DFT results

## SnGeO2 [P4mm], -1.5% biaxial strain in the (001) plane
HSE06 results
theoretical band gap: 1.25 eV

## NbPd intermetallic [P4/mmm, tetragonal]
mBEEF results
theoretical band gap: 0.00 eV

## 3R-silver indium oxide, +2.4% uniaxial strain along [1-100]
QSGW results
theoretical band gap: 2.59 eV
experiment: unstrained AgInO2 (α, delafossite, R-3m): band gap = 1.9 eV

## CaMnCl6 [C2]
evGW0@r²SCAN results
theoretical band gap: 3.95 eV

## Y2PdGa intermetallic [P4/mmm, tetragonal]
PBEsol+SOC results
theoretical band gap: 0.00 eV

## SrPb2O2Br2 [C2/m, monoclinic]
CAM-B3LYP results
theoretical band gap: 6.18 eV

## rubidium auride [P-6m2, hexagonal], on the lattice of CsAu
r2SCAN results
theoretical band gap: 2.21 eV

## calcium magnesium sulfide (Ca2MgS3) [Immm, orthorhombic]
HSE06 results
theoretical band gap: 3.66 eV

## titanium orthosilicate [I-4m2, tetragonal]
AM05 results
theoretical band gap: 2.12 eV

## HfNi4 intermetallic [I4/m, tetragonal]
HISS results
theoretical band gap: 0.00 eV

## rubidium scandium chloride (Rb2ScCl5) [P4/mmm, tetragonal]
PBEsol results
theoretical band gap: 3.36 eV

## AgCNS [R3m], +1.5% uniaxial strain along [1-100]
PBEsol results
theoretical band gap: 2.11 eV
experiment: AgCNS (C2/c): band gap = 3.4 eV (powder, nanostructure, diffuse reflectance)

## WRh2 intermetallic [Cmcm, orthorhombic]
HISS results
theoretical band gap: 0.00 eV

## HfGeS [P4/nmm, tetragonal]
r²SCAN+rVV10 results
theoretical band gap: 0.00 eV

## strontium silver silicide (SrAg2Si2) [I4/mmm, tetragonal], on the lattice of SrAg2Zn2
r2SCAN results
theoretical band gap: 0.00 eV

## Hf5InPt4 intermetallic [C2/m, monoclinic]
PBEsol results
theoretical band gap: 0.00 eV

## c-boron nitride, +1.2% uniaxial strain along [001]
HSE06 results
theoretical band gap: 5.67 eV
experiment: unstrained BN (zincblende, F-43m): band gap = 6.4 eV (300 K)

## copper mercury indium telluride (Cu3Hg2In3Te8) [P-4, tetragonal]
HSE06 results
theoretical band gap: 0.73 eV

## SnPtS2Se2 [C2/m], +1.6% uniaxial strain along [001]
r²SCAN+D3(BJ) results
theoretical band gap: 0.51 eV

## rubidium thallium rhodium fluoride (Rb2TlRhF6) [Fm-3m, cubic]
optB88-vdW results
theoretical band gap: 1.91 eV

## indium antimony telluride [Immm, orthorhombic], at 0.5 GPa
BLYP results
theoretical band gap: 0.00 eV

## calcium aluminum telluride (CaAl2Te4) [P4/nbm, tetragonal], -1% biaxial strain in the (001) plane
ωB97X results
theoretical band gap: 6.11 eV

## H2Sb2ZrO6 [P-3m1, trigonal]
LDA results
remark: doubtful: it relaxed to a cell whose proportions differ from the given one's by over 8%
theoretical band gap: 3.24 eV

## RbAlSiO4 [I-4, tetragonal]
HSE06 results
theoretical band gap: 6.14 eV

## GaAl4P5 [I-4]
LDA results
theoretical band gap: 1.53 eV

## Cd2CoSn intermetallic [P63/mmc, hexagonal]
mTASK results
theoretical band gap: 0.00 eV

## ordered Li0.5Na0.5NbS3 [Pmm2, orthorhombic]
HISS results
theoretical band gap: 1.36 eV

## Ca3Ga2As4 [C2/c]
HISS results
theoretical band gap: 1.52 eV

## thallium indium telluride [I-4m2, tetragonal]
evGW0@r²SCAN results
theoretical band gap: 1.05 eV
experiment: TlInTe2 (I4/mcm): band gap = 0.86 eV (indirect)

## copper bismuth sulfide (Cu3BiS4) [I-42m, tetragonal]
WC results
theoretical band gap: 0.00 eV

## rhombohedral elemental sulfur, at 2 GPa
r²SCAN+D3(BJ) results
theoretical band gap: 1.99 eV
experiment: S (Fddd) at ambient pressure: band gap = 2.6 eV (300 K)

## aluminum orthoniobate [F-43m, cubic]
r²SCANh results
theoretical band gap: 6.46 eV